Measurements on MnFeNi (alloy, Fm-3m) find a shear modulus of 76.1 GPa (293 K).
Task: estimate the DFT-PBEsol result for MnFeNi (space group Imm2) (remark: doubtful).
Answer: DOS near E_F (about ±0.2 eV) 1.021 states/eV per atom, average Fermi velocity 2.876 10⁵ m/s, Voigt–Reuss–Hill shear modulus 129.4 GPa, aggregate Young's modulus Y (VRH) 316.6 GPa, largest atomic spin magnetic moment 1.861 μB and polycrystalline Poisson's ratio ν (Hill average) 0.223

Task: estimate the DFT-HSE06 result for YGe3 (space group Cmcm) (+2% uniaxial strain along [010]).
Answer: DOS near E_F (about ±0.2 eV) 0.247 states/eV per atom, energy relative to the unstrained structure 3.131 meV atom⁻¹ and uniaxial tensile stress (negative in compression) 2.496 GPa

Task: estimate the DFT (LDA) result for SrIrSi (space group P4/nmm) (remark: doubtful: it relaxed to a cell whose proportions differ from the given one's by over 8%).
Answer: DOS near E_F (about ±0.2 eV) 0.554 states/eV per atom

Task: estimate the DFT-PBEsol result for SnGe4 (space group R3m) (under 1.5 GPa).
Answer: DOS near E_F (about ±0.2 eV) 0.052 states/eV per atom

Q: What does r2SCAN+SOC give for Ca4AuGa (space group P4/mmm) (lattice fixed to that of Sr4AuGa)?
A: The DOS near E_F (about ±0.2 eV) is 0.728 states/eV per atom.

Task: estimate the DFT-r2SCAN result for HfCuSn (space group F-43m) (lattice fixed to that of HfIrSn).
Answer: DOS near E_F (about ±0.2 eV) 0.510 states/eV per atom, average Fermi velocity 5.659 10⁵ m/s, Drude ħω_p (rms average over x, y and z) 4.542 eV and orientation-averaged ρλ product 13.69 10⁻¹⁶ Ω m²

Task: estimate the LDA (VWN) result for La2NiAg (space group R3m).
Answer: DOS near E_F (about ±0.2 eV) 0.819 states/eV per atom and average Fermi velocity 2.986 10⁵ m/s

Q: What does PBEsol+SOC give for W2MoCr (space group Fm-3m)?
A: The DOS near E_F (about ±0.2 eV) is 0.507 states/eV per atom.